GGA-PBEsol predicts that Ni2GaGe in P63/mmc (remark: without LO-TO splitting) has a highest phonon wavenumber at q = 0 (without LO–TO splitting) of 262 cm⁻¹.

PET-MAD-S 1.6+D3(BJ) (machine-learned potential) predicts that Mg2 Pb1 Sb4 Si1 in I-4 (biaxial ε∥ = -0.8%, (001) plane) has a mean atomic volume of 32.4 A^3/atom.

TM gives orthorhombic silicon disulfide in Ibam ([100], [010] shear strain component = +3.6%) a calculated minimum direct band gap of 3.249 eV.

PET-OMat-S (machine-learned potential) predicts that Ti2Mo2Pt in I4/mmm has a mean atomic volume of 15.8 A^3/atom.

HSE predicts that Cd2 Hg1 Mg1 Se1 Te3 in Cm (remark: doubtful: it includes the strain energy of another functional's geometry) has a mixing energy relative to MgCd3SeTe3 and MgHg3SeTe3 in the Cm structure of -1.730 meV per atom.

GGA-PBEsol predicts that Al1 Na1 O4 Si1 in I-4 has a K0 of 57 GPa. Measurements on Al1 Na1 O4 Si1 (calcium ferrite type, Pnma) find a bulk modulus of 220 GPa (K' = 4.1, compression to 40 GPa).

r²SCAN predicts that cubic aluminum antimonide (3 GPa) has a unit cell dimension a of 6.085 angstrom, a calculated density of 4.385 g/cc, an average nearest-neighbour interatomic distance of 2.635 angstrom, a shortest Al–X distance (X in the first shell) of 2.635 angstrom, a maximum distance from Al to its first-shell neighbors of 2.635 angstrom and a ΔV/V0 of -4.713 %. In the lab, AlSb (F-43m) at ambient pressure shows a density of 4218 kg/m³ (298 K). In the lab, AlSb (zinc blende, F-43m) at ambient pressure shows a = 6.135 Å.

GGA-PBEsol gives Co2 Ni2 Ru1 in R-3m (biaxial ε∥ = +0.8%, (0001) plane) a mean atomic volume of 11.3 A^3/atom.

vdW-DF3-opt2 gives α-lead dioxide (ε_[100] = +0.5%, uniaxial) a mean atomic volume of 13.9 A^3/atom. Measurements on unstrained PbO2 (Pbcn) find a volume of 13.49 Å³/atom (diffraction).

PET-OMat-S (machine-learned potential) predicts that Cd1 Hg3 Se3 Te1 in Cm has a lowest q = 0 optical phonon frequency ν_opt (minus sign if imaginary) of 22.46 cm⁻¹.

RPA@r2SCAN gives TeSe2 in Cmmm a formation enthalpy of 0.14 eV atom⁻¹.

PET-OMAD-S (machine-learned potential) predicts that hafnium indium carbide (Hf2InC) in R3m has a lowest q = 0 optical phonon frequency ν_opt (minus sign if imaginary) of 72.69 cm⁻¹.

PBEsol+D3 predicts that Ag1 K1 P1 Rb1 in P2_1/m has a calculated bandgap energy of 1.09 eV.

GGA-PBEsol gives Zn2PbSiSbP3 in P1 (remark: without LO-TO splitting) a highest phonon wavenumber at q = 0 (without LO–TO splitting) of 440 cm⁻¹.

PET-MAD-S 1.6 (machine-learned potential) gives B4P2AsSb in R3m a K0 of 142 GPa.

PET-OMat-S (machine-learned potential) predicts that Au3 Ba2 Ga1 in Pmm2 (remark: without LO-TO splitting) has a highest phonon wavenumber at q = 0 (without LO–TO splitting) of 159 cm⁻¹.

WC predicts that V5Fe in Cmmm has a DOS near EF (about ±0.2 eV) of 0.978 states/eV per atom.

r²SCAN predicts that cubic potassium tantalate has a lowest q = 0 optical phonon frequency ν_opt (minus sign if imaginary) of -26.57 cm⁻¹.

MS-PBEl gives silver cyanide (AgCN) in P6mm a harmonic average of the effective mass of holes over crystal directions of 1.278 m_e.

LAK predicts that Ag1 Ti1 in Pmma (biaxial ε∥ = +1.2%, (010) plane) has a DOS near EF (about ±0.2 eV) of 0.685 states/eV per atom, an avg. Fermi velocity vF of 4.051 10⁵ m/s, a spin polarization P close to the Fermi level of 0.06 % and a max. atomic spin moment ms of 1.037 Bohr magnetons.

GGA-PBEsol gives Ag2 Ge1 Mg1 Se4 in I-4 (ε_[100] = -0.8%, uniaxial) a lowest q = 0 optical phonon frequency ν_opt (minus sign if imaginary) of 18.74 cm⁻¹.

MACE-MPA-0 (machine-learned potential) gives Mn4 Mo1 in I4/m a C44 of 99.55 GPa, a νH of 0.267, a longitudinal sound velocity vl (polycrystalline) of 4.785 km s⁻¹, a polycrystalline shear wave velocity of 2.697 km s⁻¹ and a Debye temperature ΘD from the average sound velocity of 387.6 K.

r²SCAN predicts that Mg1 Pb2 S4 Sn1 in P2/m (ε_[100] = +1.2%, uniaxial) has a mean atomic volume of 24.0 A^3/atom.

r²SCAN gives Mg2 Pb3 S5 in R-3m (ε_[1-100] = +1%, uniaxial) (remark: without LO-TO splitting) a highest phonon wavenumber at q = 0 (without LO–TO splitting) of 323 cm⁻¹.

HSE predicts that Cd2 O3 Zn1 in Cc has a calculated minimum direct band gap of 1.276 eV.

LDA predicts that Sr2RuH6 in Fm-3m has a mean atomic volume of 11.4 A^3/atom. Experiment gives Sr2RuH6 (Fm-3m) a volume of 12.19 Å³/atom (diffraction).

LAK predicts that CsCl-type PdIn (ε_[111] = +1.5%, uniaxial) has a mean atomic volume of 18.9 A^3/atom.

PET-MAD-S 1.6 (machine-learned potential) gives Ga5 P2 Sb3 in I-4m2 a formation enthalpy of -0.28 eV atom⁻¹.

GGA-PBEsol gives Cu6 N1 Zn2 in P4/mmm (remark: without LO-TO splitting) a highest phonon wavenumber at q = 0 (without LO–TO splitting) of 723 cm⁻¹.

BLYP gives hexagonal close-packed lutetium a lowest q = 0 optical phonon frequency ν_opt (minus sign if imaginary) of 67.54 cm⁻¹.

GGA-PBEsol gives F5 In1 Sn1 in Immm (biaxial ε∥ = +0.75%, (001) plane) (remark: without LO-TO splitting) a highest phonon wavenumber at q = 0 (without LO–TO splitting) of 555 cm⁻¹.

GGA-PBEsol gives MgCd5S3Se3 in P3m1 an electron effective mass m* of 0.11 m_e.